1. Zr₂CdN₂Cl₄ (P6₃mc): r2SCAN+rVV10 bulk modulus 41 GPa
2. SnAuLa (P6₃mc): r²SCAN bulk modulus 73 GPa
3. Nb₂Er₃B₁₀ (P6/mmm), spin-paired calculation: GGA-PBE bulk modulus 212 GPa
4. NaCl (F4̄3m): GGA-PBE bulk modulus 17 GPa; vs experimental value: NaCl (halite, Fm-3m): bulk modulus 25 GPa
5. SrS2 (I4/mcm): r2SCAN+rVV10 bulk modulus 56 GPa
6. Pb₂Ag₄Ca₃ (P6̄m2): r²SCAN bulk modulus 48 GPa
7. Mn3Si (Pm-3n): r²SCAN bulk modulus 82 GPa
8. AgBaSb (P6₃/mmc): r²SCAN bulk modulus 43 GPa
9. AgTi₄ (I4/mmm), spin-paired calculation: r²SCAN bulk modulus 112 GPa
10. CuNiMn₂ (Fm3̄m): r²SCAN bulk modulus 135 GPa
11. Ni₄CuO₅ (I4/m): r²SCAN bulk modulus 211 GPa
12. bracewellite (CrO₂H): r²SCAN bulk modulus 147 GPa; vs experimental value: CrO2H (Pmn21): bulk modulus 191 GPa (300 K, synchrotron X-ray diffraction to 6.2 GPa)